DFT results

Calculations on Cs2VCl5 (space group No. 123) (double counting: following, kelvin: 600) with PBEsol+DMFT at 600 K, paramagnetic yield a gap of the paramagnet by DMFT of 0.8 eV, a paramagnet's largest lasting local moment along one axis by DMFT of 2.0 μB and a largest instantaneous local moment along one axis by DMFT of 2.25 μB.
Calculations on K5AuSb2 (space group No. 166) with DFT-HSE06 yield a computed least direct gap of 1.78 eV.
With DFT-r2SCAN, we obtain for MnFeS2 (space group No. 112) a net magnetic moment of 0.25 μB/atom.
With DFT-r2SCAN, we obtain for MnFeGe4 (space group No. 8) a density of 7.15 g/cm³, a cohesive energy of 3.67 eV/atom and a states at Fermi level of 0.445 per eV per atom.
Calculations on NdMg7 (space group Fm-3m) with DFT-PBE (remark: 4f moments left out) yield a largest atomic moment of 0.47 μB, a magnetisation of 0.11 T, a size of the spin polarisation at Fermi level of 21 % and a lead of parallel spins over the best other order of 88 meV per magnetic atom.
With r2SCAN+D4, we obtain for AuTe2Br (space group No. 63) a density of 7.69 g/cm³ and a states at Fermi level of 0.078 per eV per atom.
Calculations on Pt2CdZnGa2 (space group No. 129) with DFT-r2SCAN yield a net magnetic moment of 0.00 μB/atom.
Calculations on Sr2BrCl3 (space group No. 224) with r2SCAN+rVV10 yield a formation energy of -2.78 eV/atom.
With DFT-HSE06, we obtain for BeBrF (space group No. 19) a net magnetic moment of 0.00 μB/atom.
With r2SCAN+rVV10, we obtain for Ba6PbSn2 (space group No. 189) a density of 5.36 g/cm³, an energy above competing phases of 34 meV/atom, a cohesive energy of 3.34 eV/atom and a states at Fermi level of 0.02 per eV per atom.
Calculations on K2Fe6O11 (space group No. 1) with r2SCAN+U yield a largest atomic moment of 3.87 μB, a magnetisation of 0.00 T and a lead of parallel spins over the best other order of -213 meV per magnetic atom.
Calculations on SbSeI (space group No. 62) with optB86b-vdW yield a formation energy of -0.33 eV/atom. In experiments on SbSeI (Pnma), the formation enthalpy is -77.31 kJ/mol (powder, 298 K, electromotive force).
With r2SCAN+rVV10, we obtain for Ag2PdCl4 (space group No. 14) a formation energy of -0.68 eV/atom.
With DFT-r2SCAN, we obtain for NiPdF6 (space group R-3) a largest atomic moment of 1.67 μB, a magnetisation of 0.25 T and a lead of parallel spins over the best other order of 2 meV per magnetic atom. Experimentally, it has a saturation moment per atom of 0.177 μB (LiSbF6 type, 4.2 K, magnetization vs 1/H).
Calculations on ArFeF4 (space group No. 14) with r2SCAN+U yield a net magnetic moment of 0.00 μB/atom.
Calculations on MgReB (space group No. 70) with DFT-r2SCAN yield a net magnetic moment of 0.00 μB/atom.
With DFT-r2SCAN, we obtain for Fe5Al4 (space group I4/mmm) a volume of 12.9 Å³/atom.
Calculations on Cr2TiO5 (space group No. 15) with r2SCAN+U yield a volume of 10.2 Å³/atom.
With DFT-r2SCAN, we obtain for LaAgAu (space group Imm2) a density of 10.15 g/cm³, a cohesive energy of 4.03 eV/atom and a states at Fermi level of 0.754 per eV per atom.
Calculations on RhAsSe (space group No. 29) with DFT-HSE06 yield a computed least direct gap of 2.01 eV.
Calculations on V2P (space group No. 62) with DFT-PBE yield a net magnetic moment of 0.00 μB/atom.
With DFT-r2SCAN, we obtain for Th2FeOs3 (space group No. 194) a largest atomic moment of 2.94 μB, a magnetisation of 0.00 T, a size of the spin polarisation at Fermi level of 0.0 % and a lead of parallel spins over the best other order of -18.9 meV per magnetic atom.
With DFT-r2SCAN, we obtain for RbRaBr3 (space group No. 62) a computed band gap of 4.44 eV.
With DFT-r2SCAN, we obtain for Li10CuO4(O2)2 (space group No. 81) a volume of 8.8 Å³/atom.